La2N in P-3m1 by r²SCAN+rVV10 => E_exf 85.8 meV Å⁻², exfoliation energy per atom 339 meV/atom, monolayer DOS at EF 1.05 per eV per atom, Φ_monolayer 3.65 eV, layer height h from lowest to highest nucleus 2.78 Å
Ba5Nb4O15 in P-3m1, (10-10) surface, ending in half a plane of O over Ba2NbO2, from the bulk band edges by HSE06 => conduction band minimum below the vacuum level 2.21 eV
NaGa2PaCl8 in P2/m by HSE06 => computed monolayer band gap 2.02 eV
NaHSeO4 (10-2) in P21/c, top layer a half layer of O, then H by r2SCAN => height of occupied surface states above the valence-band maximum (VBM) 0.12 eV, isotropic part of the surface stress tensor (positive for tension) 0.3 N/m
cubic HgF2 (110), top layer HgF2, then HgF2 by r2SCAN => F surface-atom displacement along the outward normal, referenced to the slab center 0.02 Å, Hg surface-atom displacement along the outward normal, referenced to the slab center -0.13 Å
NaErS2 in R-3m, N incorporated on the S sublattice, in the growth environment that most promotes this defect by r²SCAN with HSE06 band edges => formation energy with the Fermi level at midgap 1.44 eV
Cd4Te3S in Pmn21, missing Te atom, position 2a, x/a = 0, y/b = 0.16, z/c = 0.62 by r²SCAN+rVV10 with HSE06 band edges (remark: further charges may be stable) => (2+/0) level relative to the valence band maximum 0.87 eV, (2+/0) level's depth below the conduction band minimum 0.77 eV
Sm3Au3Bi4 in I-43d, Ba incorporated on the Au sublattice by r²SCAN+rVV10 with HSE06 band edges (remark: 4f levels left out) => (+/−) level relative to the valence band maximum 0.65 eV, (+/−) level's depth below the conduction band minimum 0.12 eV
RbY(SeO3)Cl2 in P-1, (010) surface, ending in O over Cl, from the bulk band edges by HSE06 => conduction band minimum below the vacuum level 2.03 eV
YMgAlSe4 in Imma, missing Al atom by r²SCAN+rVV10 with HSE06 band edges (remark: further charges may be stable) => unpaired-electron count n_unp at a net charge of +3 0.00, unpaired-electron count n_unp at a net charge of +2 1, unpaired-electron count n_unp at a net charge of +1 0.00, unpaired-electron count n_unp at a net charge of -3 0.00
zincblende BAs, Mo_i diffusion, neutral by HSE06 (remark: In r2SCAN the search met a form with two or more host atoms on other elements' sites, 2.7 eV under the path's top; r2SCAN's value in the smaller cell, where this and the later corrections are taken, differs from the larger cell's by 0.26 eV; this method missed its lab check) => migration energy for three-dimensional diffusion 3.69 eV
Ca3SiO in Pnma, Si vacancy, in the growth that favours it most by r²SCAN with HSE06 band edges (remark: further charges may be stable) => defect formation energy at the valence band maximum (q = +3) 0.91 eV, defect formation energy at the valence band maximum (q = +2) 0.53 eV, defect formation energy at the valence band maximum (q = +1) 1.13 eV, defect formation energy at the valence band maximum (q = 0) 1.75 eV
sillenite Bi12TiO20, Pb incorporated on the Bi sublattice by r²SCAN with HSE06 band edges => emission FWHM at 300 K for electron capture in charge state 0 0.55 eV
low quartz (SiO2), pair made of B incorporated on the Si sublattice and As incorporated on the Si sublattice by HSE06 => (+/0) level relative to the valence band maximum 0.72 eV, donor ionization energy (+/0) 7.06 eV
Sr2PtHfO6 in P21/c, (001) surface, ending in 2 O over PtHf, from the bulk band edges by r2SCAN => conduction band minimum below the vacuum level 3.19 eV
RhxHf1−xSn (x = 0.25) in P213, random solid solution by r2SCAN => E_form -0.31 eV/atom
elpasolite Rb2NaYF6 (110), top layer a half layer of F, then Rb2NaYF2, from the bulk band edges by r2SCAN => conduction band minimum below the vacuum level 1.17 eV
monoclinic InVO4 in C2/m by r2SCAN => cell volume per atom 13.8 Å^3/atom [measured: InVO4 (Cmcm): volume = 13.53 Å³/atom (diffraction)]
YGe2 in Cmcm, (010) surface, ending in Y over Ge by r2SCAN => work function Φ 2.49 eV
wurtzite-kesterite Ag2ZnSiS4, missing Ag atom, at (0, 0.15, 0) on Wyckoff site 2a, growth optimized to form this defect by r²SCAN with HSE06 band edges => defect formation energy at the valence band maximum (q = +1) 1.53 eV, defect formation energy at the valence band maximum (q = 0) 1.27 eV, defect formation energy at the valence band maximum (q = -1) 1.44 eV
GdB12 in Fm-3m, (110) surface, ending in 5 B over 5 B and, on the other side, ending in GdB2 over 5 B by r2SCAN => averaged surface energy E_surf 2.93 J/m^2, mean tensile surface stress averaged over in-plane directions 1.9 N/m
MgCrF6 in R-3, (01-12) surface, ending in F over 2 F by r²SCAN+U => Cr magnetic moment (topmost sites, within atomic spheres) 1.57 Bohr magnetons
AlVO4 (112) in I-4, top layer a half layer of O, then 2 O and AlV, from the bulk band edges by HSE06 => ionization potential 9.66 eV
K2LiAlP2 in Ibam, Mg on Al's site, in the growth that favours it most by r²SCAN with HSE06 band edges (remark: further charges may be stable) => formation energy with the Fermi level at midgap -0.17 eV